Computed values

* triclinic strontium molybdenum tin arsenide SrMo2SnAs6 [P-1], spin-paired calculation: r²SCAN atomic volume 21.7 Å^3/atom
* La2ScNiPt2C4 [Pm]: r²SCAN atomic volume 16.3 Å^3/atom
* tetragonal cobalt tantalum oxide CoTaO4 [I41md]: r2SCAN+U atomic volume 10.9 Å^3/atom
* tetragonal chromium zirconium oxide Cr2ZrO4 [I41/a]: r²SCAN atomic volume 10.6 Å^3/atom
* orthorhombic iron gallium sulfide FeGa2S5 [Pmn21]: r2SCAN+rVV10 atomic volume 18.3 Å^3/atom
* orthorhombic strontium tantalum oxide SrTa2O4 [Pbcm], spin-paired calculation: r²SCAN atomic volume 13.3 Å^3/atom
* Y2PtO5 [P42/m]: r²SCAN atomic volume 13.5 Å^3/atom
* hexagonal Be3Al2B3P3O18 [P-62c]: HSE06 atomic volume 10.1 Å^3/atom
* LaTa2NbN6 [P212121]: r²SCAN atomic volume 13.0 Å^3/atom
* orthorhombic copper hafnium sulfide Cu2HfS3 [Cmc21], spin-paired calculation: r2SCAN+rVV10 atomic volume 17.6 Å^3/atom
* cubic lanthanum copper oxide LaCu7O12 [Im-3]: HSE06 atomic volume 9.6 Å^3/atom
* orthorhombic hafnium zinc phosphide HfZnP [Pnma]: r2SCAN+rVV10 atomic volume 15.9 Å^3/atom
* monoclinic manganese iron germanide Mn3FeGe3 [Cm]: r²SCAN atomic volume 15.4 Å^3/atom
* tetragonal Ni-Ga-Al compound Ni4GaAl2 [I4/mmm]: r²SCAN atomic volume 11.6 Å^3/atom
* cubic lithium rhenate(VII) (LiReO4) [F-43m]: r²SCAN atomic volume 25.1 Å^3/atom; vs experiment: LiReO4 (P-1): volume 14.47 Å³/atom (diffraction)
* triclinic copper hafnium oxide CuHfO3 [P-1]: r²SCAN atomic volume 11.1 Å^3/atom